Simulation summary

otavite (cadmium carbonate) by an optimally tuned hybrid with spin-orbit coupling => calculated energy gap 6.3 eV
Cu$_{5}$Sn$_{2}$Te$_{7}$ [C2, no. 5] by r2SCAN+rVV10 => modulus of elasticity in shear 21 GPa, modulus of elasticity 57 GPa
Ho2Ni2In [P4/mbm] by r²SCAN => formation energy per atom -0.6 eV atom⁻¹
rocksalt tin telluride (100) [Fm$\bar{3}$m, no. 225] by r²SCAN => surface formation energy 0.2 J m-2
Sr2ZnMoO6 [I4/m] by G0W0 with spin-orbit coupling => calculated energy gap 4.0 eV [observed: band gap 2.7 eV (powder, diffuse reflectance)]
LiBiTe2 [R-3m], temperature: 300, doping: 20 by r2SCAN with spin-orbit coupling => conductivity effective mass at an electron concentration of 10²⁰ cm⁻³ and 300 K 0.38 m₀, doping-optimized n-type power factor at 300 K for a 10 fs scattering time 3.7 μW/(cm K²), best-axis power factor S²σ at optimal electron doping at 300 K for a relaxation time of 10 fs 5.7 μW/(cm K²), conductivity effective mass at a hole concentration of 10²⁰ cm⁻³ and 300 K 0.79 m₀, maximum p-type power factor at 300 K (τ = 10 fs) 32.2 μW/(cm K²), best-axis power factor S²σ at optimal hole doping at 300 K for a relaxation time of 10 fs 33.8 μW/(cm K²)
SnGe$_{23}$O$_{48}$ [C2, no. 5] by r2SCANh => calculated density 4.31 g/cm3, energy relative to the most stable decomposition products 73 meV per atom
SrS3 [P-421m], (100) surface by r²SCAN => surface formation energy 0.4 J m-2
Li$_{2}$Mn$_{2}$O$_{3}$ [R$\bar{3}$m, no. 166] by r2SCAN+U => formation energy per atom -2.0 eV atom⁻¹
SrY7Mo8F48 [P-1] by r2SCAN+U => V/N 18 A^3/atom
trirutile cobalt tantalate by r²SCAN => net magnetization 0.0 μB per atom
orthorhombic Y$_{3}$Ge$_{5}$ (031) by RPBE => non-dissociative N$_{2}$ adsorption energy with the RPBE functional -0.23 eV
strontium metasilicate [P$\bar{1}$, no. 2] by r²SCAN => electronic part of the relative permittivity at the r²SCAN level 2.73
CaBiS2I [C2/m] by an optimally tuned hybrid (PBE-based, with a spin-orbit correction) => min. direct gap minus E$_{g}$ (optimally tuned hybrid DFT) 0.07 eV
CaB$_{2}$C$_{6}$ [Amm2, no. 38] by r²SCAN => net magnetization 0.0 μB per atom
chalcopyrite zinc germanium phosphide by HSEsol => formation energy per atom -0.3 eV atom⁻¹ [observed: formation enthalpy -96.7 kJ/mol, or -0.251 eV/atom]
CaSn4Te5 [I4/mmm] by HSE06 => calculated energy gap 0.6 eV
GdPdCu$_{4}$ [F$\bar{4}$3m, no. 216] by r²SCAN => calculated energy gap 0.0 eV
Ti2WB2 [P4/mbm], (201) surface by r²SCAN => surface formation energy 3.1 J m-2
NaLiAu$_{2}$Ge$_{2}$ (011) [Pmn2$_{1}$, no. 31] by r²SCAN => non-dissociative H$_{2}$ adsorption energy with the r2SCAN functional -0.10 eV
barium metatantalate [Pbam, no. 55] by r²SCAN => net magnetization 0.0 μB per atom
Ta11MoSi24 [C2] by r²SCAN => V/N 14 A^3/atom
Sc$_{3}$GaN [Pm$\bar{3}$m, no. 221], interstitial C atom ($\mathrm{C_{i}}$) by r²SCAN => C binding energy (one added atom) -0.54 eV, ΔV on adding one C atom 5.9 Å3, net cell magnetic moment change ΔM for one added C atom 0.00 μ_B
CsGaS$_{2}$-mC16 [C2/c, no. 15] by HSE06 => calculated lowest direct bandgap 4.44 eV
AcCuGa$_{6}$ [P4/mmm, no. 123] by r²SCAN => modulus of elasticity in shear 46 GPa, modulus of elasticity 116 GPa
BaMg2N2 [P-3m1] by r²SCAN => calculated density 4.52 g/cm3, energy relative to the most stable decomposition products 79 meV per atom, cohesive energy E$_{c}$ 3.75 eV atom⁻¹
HgSb$_{2}$ [P$\bar{3}$m1, no. 164] by r2SCAN+rVV10 => net magnetization 0.0 μB per atom
Pb$_{27}$Sn$_{8}$MoTe$_{36}$ [Pmm2, no. 25] by r2SCAN+rVV10 (remark: the magnetic order is undecided) => net magnetization 0.1 μB per atom
aeschynite-type calcium metaniobate by r²SCAN => calculated density 4.78 g/cm3, energy relative to the most stable decomposition products -31 meV per atom, cohesive energy E$_{c}$ 6.68 eV atom⁻¹ [observed: CaNb2O6 (orthorhombic, Pbcn): density 4.7 g/cm³ (single crystal, directly measured, not X-ray, direct density measurement)]
Mg$_{2}$CdO$_{3}$ [Immm, no. 71] by r²SCAN => electronic part of the relative permittivity at the r²SCAN level 3.78
HfPd$_{3}$ (221) [Pm$\bar{3}$m, no. 221] by r²SCAN => workfunction 4.3 eV
AgGa7Si8O28 [P1] by r²SCAN => formation energy per atom -2.4 eV atom⁻¹